| Crystal | Symmetry | Case | experimental value | Functional | Result |
|---|---|---|---|---|---|
| tetragonal Hf3Sn2 intermetallic | No. 127 | - | - | r2SCAN meta-GGA | calculated band gap 0.00 eV |
| Ni2AuIn2 | P3m1 | - | - | r2SCAN-L | density of states within about 0.2 eV of the Fermi level 0.531 states/eV per atom |
| tetragonal nickel telluride NiTe | No. 87 | - | - | LDA (VWN) | density of states within about 0.2 eV of the Fermi level 0.692 states/eV per atom |
| orthorhombic C2H2N2S2 | No. 61 | at 3 GPa | C2H2N2S2 (Pbca) at ambient pressure: volume 14.53 Å³/atom (296 K, diffraction) | rVV10 | volume 12.2 Å³/atom |
| C12H11Cl3CoN6 | P-1 | at 1 GPa | - | r2SCAN+SOC | calculated band gap 1.96 eV |
| monoclinic MoPt2SSe4Te | No. 8 | - | - | GGA-PBEsol | formation energy -0.32 eV/atom |
| monoclinic strontium niobium nitride Sr2NbN3 | No. 15 | - | - | PET-MAD-S 1.6 (machine-learned potential) | formation energy -1.33 eV/atom |
| trigonal Ge3SeTe2 | No. 156 | - | - | r2SCAN meta-GGA | volume 26.4 Å³/atom |